Calculated properties

Al$_4$PdRu$_3$ (space group Pmmm, orthorhombic) was studied in DFT-r2SCAN, where its electron-phonon coupling constant λ equals 0.248 and its electrons' mean free path at 300 K equals 15.89 nm.
ordered In$_{0.25}$Ga$_{0.75}$Sb (space group Pm, monoclinic) was studied in MACE-MPA-0+D3(BJ) (machine-learned potential), where its elastic Debye temperature equals 222.2 K.
Within CHGNet 0.3.0 (machine-learned potential), CuNiSb$_2$ (space group P$\bar{3}$m1, trigonal) (under biaxial strain of -1% in the (11$\bar{2}$0) plane) is found to have an energy relative to the unstrained cell of 0.657 meV/atom and a mean in-plane stress, positive in tension of -0.556 GPa.
GaTa$_2$B (space group R3m, rhombohedral) was studied in DFT-PBEsol, where its volume equals 14.7 Å³/atom.
Within DFT-PBEsol, L10 FePt (space group P4/mmm) (at 6 GPa) is found to have a density of states within about 0.2 eV of the Fermi level of 0.632 states/eV per atom, a mean Fermi velocity of 5.192 10⁵ m/s, a spin polarisation near the Fermi level of -29.47 % and a largest spin moment on one atom of 2.850 μB. Experimentally, FePt (P4/mmm) has an ordered moment of 2.8 μB (for Fe, by neutron diffraction, on a bulk sample).
Within DFT-r2SCAN, ordered PdNiGe$_{0.5}$Si$_{0.5}$ (space group P4mm, tetragonal) is found to have a volume of 13.0 Å³/atom.
Within PBE0-1/3, GeB$_2$ZrS$_3$O$_3$ (space group P1, triclinic) is found to have a bulk modulus of 47 GPa.
OsMgO$_4$ (space group P2/c, monoclinic) was studied in DFT-HSE06, where its calculated band gap equals 0.00 eV.
Within DFT-r2SCAN, TaBi$_2$NaO$_6$ (space group R3, rhombohedral) is found to have a static dielectric constant of 29.4.
Within DFT-r2SCAN, Ti$_3$WN$_4$ (space group Cmm2, orthorhombic) (constrained to the WMo$_3$N$_4$ lattice) is found to have a density of states within about 0.2 eV of the Fermi level of 0.447 states/eV per atom.
Within PET-OMAD-S (machine-learned potential), Zn$_2$CdSeTe$_2$ (space group I$\bar{4}$m2, tetragonal) is found to have a bulk modulus of 49 GPa.
rubidium magnesium trichloride (space group Pm$\bar{3}$m, cubic) was studied in DFT-PBEsol (remark: without LO-TO splitting), where its highest zone-center phonon frequency equals 277 cm-1.
Within DFT-r2SCAN, YSc2AlN4 (space group R-3m) (at 3 GPa) is found to have a lowest optical phonon at the zone centre (negative if imaginary) of 140.5 cm⁻¹.
beryllium dicarbide (space group P4$_2$/mnm, tetragonal) was studied in r2SCAN+rVV10, where its volume equals 9.6 Å³/atom.
AlSc$_2$N$_3$ (space group Pmmm, orthorhombic) was studied in DFT-HSE06, where its density equals 4.235 g/cm³, its mean distance to the nearest neighbour equals 2.146 Å, its lattice constant a equals 3.075 Å, its lattice constant b equals 4.393 Å, its lattice constant c equals 9.225 Å and its mean distance from the Al site to its 6 nearest neighbours equals 2.154 Å.
Zn$_2$Au$_3$CdMg$_2$ (space group Immm, orthorhombic) was studied in DFT-r2SCAN, where its density equals 10.61 g/cm³, its mean distance to the nearest neighbour equals 2.730 Å, its lattice constant a equals 3.707 Å, its lattice constant b equals 4.258 Å, its lattice constant c equals 17.51 Å and its mean distance from the Au site to its 12 nearest neighbours equals 2.951 Å.
Within PET-OMAD-S (machine-learned potential), In2Ga2As3Sb (space group R3m) is found to have a bulk modulus of 53 GPa.
Within DFT-PBEsol, PbGe4SeTe4 (space group I4/mmm) is found to have a formation energy of -0.16 eV/atom.
Within DFT-PBEsol, AlPOSe$_3$ (space group P1, triclinic) is found to have a lowest optical phonon at the zone centre (negative if imaginary) of 49.28 cm⁻¹, a mean electronic relative permittivity of 5.636 and a long-wavelength refractive index (mean over directions) of 2.374.
ordered Mg$_{0.4}$Cd$_{0.6}$S$_{0.4}$Se$_{0.6}$ (space group R3m, rhombohedral) (constrained to the Mg$_2$Zn$_3$S$_2$Se$_3$ lattice) was studied in DFT-PBEsol (remark: doubtful), where its mean electronic relative permittivity equals 5.964 and its long-wavelength refractive index (mean over directions) equals 2.442.
Within DFT-r2SCAN, Ir2AuZn3 (space group Cmmm) is found to have a formation energy of -0.24 eV/atom.
Within r2SCAN+D3(BJ)-ATM, lutetium orthoniobate (space group P4/nbm, tetragonal) (remark: without LO-TO splitting) is found to have a highest zone-center phonon frequency of 789 cm-1.
Within DFT-HSE06, ordered Sc$_{0.375}$In$_{0.375}$Ga$_{0.25}$N (space group P2/m, monoclinic) (biaxially strained by +2.4% in the (010) plane, cell otherwise fixed) is found to have a calculated band gap of 1.98 eV.
ordered In$_{0.5}$Al$_{0.5}$Sb$_{0.25}$As$_{0.75}$ (space group P$\bar{4}$m2, tetragonal) (uniaxial [001] strain of -1.5%) was studied in MACE-MPA-0 (machine-learned potential), where its lowest optical phonon at the zone centre (negative if imaginary) equals 44.00 cm⁻¹.